CaSnO3 in No. 160 | rigid-ion Morse (force field) | volume per atom: 13.0 Å3/atom; vs lab value: CaSnO3 (Pm-3m): volume 10.97 Å³/atom (diffraction)
Cs4TiSnCl12 in No. 123, P = 0.5 GPa | GGA-PBEsol (remark: doubtful) | direction-averaged hole mass mh (harmonic mean): 2.191 m_e